Computed values

crystal  symmetry  system  method  remark  result  measured
Zn4S3Te  R3m  -3% uniaxial strain along [0001]  HSE  -  calculated Eg (direct) 1.353 eV; E_strained − E_unstrained 6.759 meV per atom; uniaxial tensile stress (negative in compression) -3.231 GPa  -
Fr2PbCl4  I4/mmm  -  r²SCAN  -  formation enthalpy -1.88 eV atom⁻¹  -
CuSn2  Fm-3m  -  HISS  -  atomic volume 22.2 Å³ per atom  -
Nb2GaP  R-3m  on the lattice of Zr2GaP  r²SCAN  -  average DOS within approximately ±0.2 eV of the Fermi level 0.667 states/eV per atom; average Fermi velocity 3.742 10⁵ m/s; ħω_p (directional average) 4.119 eV; Drude plasma frequency for light polarized in the basal plane 4.121 eV; intraband plasma energy for polarisation parallel to the c axis 4.116 eV; ρ × λ (directional average) 11.94 10⁻¹⁶ Ω m²  -
ZrNbN2  Pmmn  -  HSE  -  average DOS within approximately ±0.2 eV of the Fermi level 0.352 states/eV per atom  -
AgAlSe2 (silver aluminium selenide)  R-3m  -  PBEsol+D3  -  atomic volume 22.6 Å³ per atom  AgAlSe2 (I-42d): volume = 23.83 Å³/atom (diffraction)
ScRuCo2C  P4/mmm  +2% (001) biaxial strain  r²SCAN  -  lowest optical phonon frequency at Γ (imaginary shown as negative) 149.2 cm-1  -
Ta2Ag  P4/nmm  at the lattice parameters of Ta2Pd  GGA-PBEsol  without LO-TO splitting  highest Γ-point phonon frequency 192 cm-1  -